{"formula": "NbTi₃O₈", "sg": "Pmm2, no. 25", "case": "+4.5% biaxial strain in the (100) plane", "xc": "PBEsol", "volume [A^3/atom]": 18.3}
{"formula": "Zn4Se3Te", "sg": "Cm", "xc": "PBEsol", "volume [A^3/atom]": 23.6}
{"formula": "hcp Al", "measured": "Al (Fm-3m): volume 16.41 Å³/atom (diffraction)", "xc": "PBE+rVV10L", "volume [A^3/atom]": 16.6}
{"formula": "LaB₆", "sg": "Pm-3m, no. 221", "measured": "volume 10.26 Å³/atom (diffraction)", "xc": "PET-OMAD-S (machine-learned potential)", "volume [A^3/atom]": 10.3}
{"formula": "AgI", "sg": "Pm-3m, no. 221", "measured": "AgI (P6mm): volume 34.45 Å³/atom (diffraction)", "xc": "PBE", "volume [A^3/atom]": 28.6}
{"formula": "Cr3Si-type Nb₃Si", "measured": "Nb3Si (Pm-3m): volume 18.79 Å³/atom (diffraction)", "xc": "r2SCAN", "volume [A^3/atom]": 16.5}
{"formula": "Ru5Pt3Ag2", "sg": "Cmmm", "xc": "PBE", "volume [A^3/atom]": 15.1}
{"formula": "SrCaRu₂O₆", "sg": "Amm2, no. 38", "case": "-0.8% uniaxial strain along [001]", "xc": "MACE-MPA-0 (machine-learned potential)", "volume [A^3/atom]": 12.0}
{"formula": "TiTaW2Co12", "sg": "Amm2", "case": "+0.75% biaxial strain in the (001) plane", "xc": "PBEsol", "volume [A^3/atom]": 11.3}
{"formula": "MoAg", "sg": "Pm-3m, no. 221", "xc": "RPBE", "volume [A^3/atom]": 17.0}
{"formula": "TiZr₂O₆", "sg": "Immm, no. 71", "case": "at 10 GPa", "xc": "LDA", "volume [A^3/atom]": 9.7}
{"formula": "PbSiBi₂", "sg": "R3m, no. 160", "xc": "vdW-DF-C09", "volume [A^3/atom]": 32.3}